## Sb$_2$Se$_3$ in Pnma, -4.5% uniaxial strain along [001]
PBE+D3(BJ) results
lattice constant a: 11.89 Å
lattice constant b: 4.043 Å
lattice constant c: 10.80 Å
density: 6.141 g/cm³
mean distance to the nearest neighbour: 2.706 Å
shortest distance from Se to its first shell of neighbours: 2.659 Å
experimental value: Sb2Se3 (Pnma): a = 11.781, b = 3.977, c = 11.631 Å (powder X-ray diffraction, on the paper's own axes); unstrained Sb2Se3 (Pnma): density 5.81 g/cm³ (300 K)

## MgCdZnO$_3$ in P3m1
GGA-PBEsol results
lattice constant a: 3.318 Å
lattice constant c: 8.325 Å
density: 5.232 g/cm³
mean distance to the nearest neighbour: 1.998 Å

## CdZn$_2$S$_2$Se in P3m1, +2.4% biaxial strain in the (0001) plane
GGA-PBEsol results
lattice constant a: 4.027 Å
lattice constant c: 9.689 Å
density: 4.715 g/cm³
mean distance to the nearest neighbour: 2.404 Å
shortest distance from S to its first shell of neighbours: 2.325 Å
longest distance from S to its first shell of neighbours: 2.511 Å

## InS, freestanding sheet
GGA-PBEsol results
lattice constant a: 3.845 Å
mean distance to the nearest neighbour: 2.518 Å
height between the outermost atoms: 5.157 Å
shortest distance from S to its first shell of neighbours: 2.518 Å
longest distance from S to its first shell of neighbours: 2.518 Å

## In$_6$Se$_5$S in Cm
PBE+D3(BJ) results
lattice constant a: 16.65 Å
lattice constant b: 4.001 Å
lattice constant c: 12.38 Å
density: 5.410 g/cm³
mean distance to the nearest neighbour: 2.624 Å
β of the conventional cell: 123.8 °

## YAlO$_3$ in I4/mcm
GGA-PBE results
lattice constant a: 5.249 Å
lattice constant c: 7.475 Å
density: 5.286 g/cm³
mean distance to the nearest neighbour: 1.979 Å
experimental value: YAlO3 (orthorhombic perovskite, Pnma): density 5.35 g/cm³

## SrPSe$_3$ in P2$_1$/c, +0.75% biaxial strain in the (001) plane
GGA-PBE results
lattice constant a: 7.175 Å
lattice constant b: 7.956 Å
lattice constant c: 11.97 Å
density: 4.213 g/cm³
mean distance to the nearest neighbour: 2.411 Å
shortest distance from Sr to its first shell of neighbours: 3.211 Å
experimental value: SrPSe3 (P21/c): a = 6.963 Å (single crystal, single-crystal X-ray diffraction, on the paper's own axes)

## FeSi-type RuSi
GGA-PBE results
lattice constant a: 4.735 Å
density: 8.082 g/cm³
mean distance to the nearest neighbour: 2.393 Å
experimental value: a = 4.703 Å (FeSi type), density 8.3 g/cm³ (cubic, T^4)

## ordered Cs$_{0.6}$Rb$_{0.4}$Br$_{0.4}$I$_{0.6}$ in I4/mmm, +2.4% uniaxial strain along [001]
GGA-PBEsol results
lattice constant a: 5.182 Å
lattice constant c: 37.59 Å
density: 3.653 g/cm³
mean distance to the nearest neighbour: 3.637 Å
shortest distance from Rb to its first shell of neighbours: 3.595 Å
longest distance from Rb to its first shell of neighbours: 3.900 Å

## MnFeCo$_3$Ni$_3$ in R-3m, -1.5% biaxial strain in the (0001) plane
GGA-PBEsol results
lattice constant a: 4.853 Å
lattice constant c: 12.27 Å
density: 9.235 g/cm³
mean distance to the nearest neighbour: 2.426 Å
shortest distance from Co to its first shell of neighbours: 2.426 Å
longest distance from Co to its first shell of neighbours: 2.478 Å

## BaFe$_2$PAs in I4mm, +1.2% uniaxial strain along [110]
r²SCAN results
lattice constant a: 3.871 Å
lattice constant c: 12.47 Å
density: 6.307 g/cm³
mean distance to the nearest neighbour: 2.444 Å
shortest distance from Ba to its first shell of neighbours: 3.365 Å
longest distance from Ba to its first shell of neighbours: 4.254 Å

## Co3Au3Al2 in Fmmm
GGA-PBEsol results
lattice constant a: 7.480 Å
lattice constant b: 7.603 Å
lattice constant c: 7.639 Å
density: 12.56 g/cm³
mean distance to the nearest neighbour: 2.666 Å

## Ag$_2$Cu$_3$InSn$_2$ in Pm, -2% biaxial strain in the (100) plane
r²SCAN results
lattice constant a: 5.486 Å
lattice constant b: 4.108 Å
lattice constant c: 6.335 Å
density: 8.871 g/cm³
mean distance to the nearest neighbour: 2.651 Å
shortest distance from Cu to its first shell of neighbours: 2.493 Å

## SnGe3 in P63mc, +1% biaxial strain in the (0001) plane
GGA-PBEsol results
lattice constant a: 4.208 Å
lattice constant c: 13.62 Å
density: 5.351 g/cm³
mean distance to the nearest neighbour: 2.527 Å
shortest distance from Sn to its first shell of neighbours: 2.607 Å
longest distance from Sn to its first shell of neighbours: 2.643 Å

## Pb4SSe2Te in Cm
GGA-PBEsol results
lattice constant a: 14.40 Å
lattice constant b: 4.340 Å
lattice constant c: 7.505 Å
density: 8.244 g/cm³
mean distance to the nearest neighbour: 3.021 Å
β of the conventional cell: 99.93 °

## LuRuB in P-62m, +1% biaxial strain in the (0001) plane
GGA-PBEsol results
lattice constant a: 6.621 Å
lattice constant c: 3.276 Å
density: 11.49 g/cm³
mean distance to the nearest neighbour: 2.462 Å
shortest distance from Ru to its first shell of neighbours: 2.308 Å
longest distance from Ru to its first shell of neighbours: 2.883 Å

## HfZr3O8 in R-3m, at 2.5 GPa
GGA-PBE results
lattice constant a: 3.601 Å
lattice constant c: 35.29 Å
density: 7.293 g/cm³
mean distance to the nearest neighbour: 2.202 Å
shortest distance from Zr to its first shell of neighbours: 2.206 Å
longest distance from Zr to its first shell of neighbours: 2.211 Å

## Cd2Zn8S8TeSe in Pm
GGA-PBEsol results
lattice constant a: 6.775 Å
lattice constant b: 3.923 Å
lattice constant c: 16.29 Å
density: 4.691 g/cm³
mean distance to the nearest neighbour: 2.357 Å
β of the conventional cell: 97.99 °

## Sb$_2$O$_5$ in P2$_1$/c, +0.8% biaxial strain in the (100) plane
r²SCAN results
lattice constant a: 9.743 Å
lattice constant b: 4.886 Å
lattice constant c: 7.265 Å
density: 6.641 g/cm³
mean distance to the nearest neighbour: 1.945 Å
shortest distance from O to its first shell of neighbours: 1.885 Å
experimental value: unstrained Sb2O5 (C2/c): density 6.7 g/cm³

## KInP$_2$S$_7$ in C2
GGA-PBEsol results
lattice constant a: 8.757 Å
lattice constant b: 9.977 Å
lattice constant c: 6.314 Å
density: 2.688 g/cm³
mean distance to the nearest neighbour: 2.204 Å
β of the conventional cell: 99.56 °
experimental value: a = 8.751, b = 9.969, c = 6.315 Å (X-ray diffraction on a twinned crystal, on the paper's own axes); KInP2S7 (phase not stated): density 2.686 g/cm³ (single crystal, calculated from X-ray cell)

## NbWAl10 in P312, -0.75% biaxial strain in the (0001) plane
GGA-PBE results
lattice constant a: 4.919 Å
lattice constant c: 9.010 Å
density: 4.806 g/cm³
mean distance to the nearest neighbour: 2.774 Å
shortest distance from Nb to its first shell of neighbours: 2.806 Å
longest distance from Nb to its first shell of neighbours: 2.840 Å

## Zr$_4$CN$_3$ in Cmmm, -2% uniaxial strain along [001]
GGA-PBE results
lattice constant a: 6.590 Å
lattice constant b: 9.276 Å
lattice constant c: 3.207 Å
density: 7.097 g/cm³
mean distance to the nearest neighbour: 2.296 Å
shortest distance from Zr to its first shell of neighbours: 2.288 Å

## In2Ga3AlP6 in Cm, -1.5% uniaxial strain along [010]
GGA-PBEsol results
lattice constant a: 14.71 Å
lattice constant b: 3.875 Å
lattice constant c: 9.460 Å
density: 4.167 g/cm³
mean distance to the nearest neighbour: 2.382 Å
shortest distance from In to its first shell of neighbours: 2.500 Å

## Pt$_2$AgZn in Pmmm, -1% biaxial strain in the (100) plane
GGA-PBEsol results
lattice constant a: 2.852 Å
lattice constant b: 3.632 Å
lattice constant c: 5.700 Å
density: 15.85 g/cm³
mean distance to the nearest neighbour: 2.695 Å
shortest distance from Pt to its first shell of neighbours: 2.675 Å

## Ba3Si6N4O9 in P3, -1.5% biaxial strain in the (0001) plane
GGA-PBEsol results
lattice constant a: 7.166 Å
lattice constant c: 6.862 Å
density: 4.247 g/cm³
mean distance to the nearest neighbour: 1.788 Å
shortest distance from Ba to its first shell of neighbours: 2.639 Å
longest distance from Ba to its first shell of neighbours: 3.171 Å

## Be in P6$_3$/mmc
GGA-PBEsol results
lattice constant a: 2.257 Å
lattice constant c: 3.560 Å
density: 1.905 g/cm³
mean distance to the nearest neighbour: 2.206 Å
experimental value: a = 2.285, c = 3.581 Å (hcp, 291 K), density 1.83 g/cm³ (fibre)

## Co$_2$HfGa$_2$ in I4/mmm, +2% uniaxial strain along [001]
GGA-PBEsol results
lattice constant a: 3.802 Å
lattice constant c: 9.832 Å
density: 10.18 g/cm³
mean distance to the nearest neighbour: 2.417 Å
shortest distance from Hf to its first shell of neighbours: 2.939 Å
longest distance from Hf to its first shell of neighbours: 3.107 Å

## Cs$_2$AuMnCl$_6$ in P-3m1
GGA-PBE results
lattice constant a: 7.397 Å
lattice constant c: 6.370 Å
density: 4.019 g/cm³
mean distance to the nearest neighbour: 2.755 Å

## O1-NiO$_2$, -0.5% biaxial strain in the (0001) plane
PBE+D3(BJ) results
lattice constant a: 2.804 Å
lattice constant c: 4.409 Å
density: 5.016 g/cm³
mean distance to the nearest neighbour: 1.877 Å
shortest distance from Ni to its first shell of neighbours: 1.877 Å
longest distance from Ni to its first shell of neighbours: 1.877 Å

## TiCoNiSi6 in P3m1, +1% uniaxial strain along [1-100]
GGA-PBEsol results
lattice constant a: 3.684 Å
lattice constant c: 10.73 Å
density: 4.433 g/cm³
mean distance to the nearest neighbour: 2.315 Å
shortest distance from Ti to its first shell of neighbours: 2.586 Å
longest distance from Ti to its first shell of neighbours: 2.831 Å

## Pt$_4$Na$_7$Sb in R3
GGA-PBEsol results
remark: doubtful
lattice constant a: 9.446 Å
lattice constant c: 11.96 Å

## ordered In$_{0.5}$Al$_{0.5}$Bi in P-4m2, +0.8% biaxial strain in the (001) plane
GGA-PBE results
lattice constant a: 4.735 Å
lattice constant c: 6.576 Å
density: 6.305 g/cm³
mean distance to the nearest neighbour: 2.851 Å
shortest distance from Bi to its first shell of neighbours: 2.818 Å
longest distance from Bi to its first shell of neighbours: 2.949 Å